DFT results

r²SCAN run on F6 Hg4 Pb1 in P4/nmm, No. 129 finished: volume = 17.9 Å³ per atom
r2SCAN+rVV10 run on Cd2 Sb2 Sr1 in P-3m1, No. 164 finished: volume = 30.2 Å³ per atom [expt.: volume 30.04 Å³/atom (diffraction)]
r2SCAN+rVV10 run on tin(IV) bromide (SnBr4) in P2_1/c, No. 14 finished: volume = 35.5 Å³ per atom [expt.: volume 38.96 Å³/atom (diffraction)]
r²SCAN run on H1 Se2 Y1 in P2_1/m, No. 11 finished: volume = 21.9 Å³ per atom
HSE run on BaCuTeF in P4/nmm finished: volume = 23.3 Å³ per atom
r²SCAN run on Ba1 N9 P1 Si5 in Pmn2_1, No. 31 finished: volume = 11.8 Å³ per atom
r²SCAN run on CaPd6Al in P4/mmm finished: volume = 16.0 Å³ per atom
r²SCAN run on Mn8 Rh1 in I4/mmm, No. 139 finished: volume = 14.3 Å³ per atom
r2SCAN+D4 run on Au1 I2 in C2/m, No. 12 finished: volume = 37.2 Å³ per atom
r²SCAN run on Rb3Pt2Sc3S10 in Cm finished: volume = 25.4 Å³ per atom
r2SCANh run on silver thiophosphate (Ag3PS4) in Pmn2_1, No. 31 finished: volume = 21.5 Å³ per atom [expt.: volume 21.32 Å³/atom (diffraction)]
r²SCAN run on Fe5 Ni1 O8 in R-3m, No. 166 finished: volume = 10.3 Å³ per atom
r2SCAN+U run on Ba2 Ni1 O6 Os1 in Fm-3m, No. 225 finished: volume = 13.1 Å³ per atom [expt.: Ba2 Ni1 O6 Os1 (P-3m1): volume 13.36 Å³/atom (diffraction)]
r²SCAN run on LaOsO4 in Cmc21 finished: volume = 13.1 Å³ per atom
HSE run on Ba1 Cu1 Se3 Y1 in Cmcm, No. 63 finished: volume = 26.0 Å³ per atom
r2SCAN+D4 run on Ag2 I6 Pt1 in P-31m, No. 162 finished: volume = 35.2 Å³ per atom
r2SCAN+U run on Cr1 Mn15 O24 in R-3, No. 148 finished: volume = 10.6 Å³ per atom
r2SCAN+rVV10 run on Cr2 O6 U1 in P-31m, No. 162 finished: volume = 11.0 Å³ per atom [expt.: volume 11.07 Å³/atom (diffraction)]
r2SCAN+rVV10 run on Ag2 Ga1 Li4 in Cmmm, No. 65 finished: volume = 17.2 Å³ per atom
r2SCANh run on Be1 O2 Pb1 in P3_121, No. 152 finished: volume = 12.3 Å³ per atom
r2SCAN+U run on F15 Fe3 Mn2 in C2, No. 5 finished: volume = 12.7 Å³ per atom
r2SCAN+rVV10 run on Mn2CrF6 in P21/c finished: volume = 12.7 Å³ per atom
r²SCAN run on Be1 Gd1 Ge1 in P-6m2, No. 187 finished: volume = 18.5 Å³ per atom
r2SCAN+U run on Co1 Fe1 K2 O4 in P222_1, No. 17 finished: volume = 15.3 Å³ per atom
r²SCAN run on Fe2 K1 La1 O6 in P4/mmm, No. 123 finished: volume = 11.3 Å³ per atom
GGA-PBE run on CdFe2SiO6 in P-1 finished: volume = 12.8 Å³ per atom
r²SCAN run on B2 Ir3 Na1 in P6/mmm, No. 191 finished: volume = 13.0 Å³ per atom
r²SCAN run on TiOF in Pmmn finished: volume = 11.5 Å³ per atom
r2SCAN+D4 run on LiNbBr6 in R-3 finished: volume = 27.9 Å³ per atom
r2SCAN+rVV10 run on Ca1 Mg4 P4 Zn1 in P3m1, No. 156 finished: volume = 19.6 Å³ per atom
r²SCAN run on Pt1 Sn3 Ti2 Zr3 in P6_3/mcm, No. 193 finished: volume = 20.6 Å³ per atom
GGA-PBE run on LiCaNi3In in P63mc finished: volume = 16.4 Å³ per atom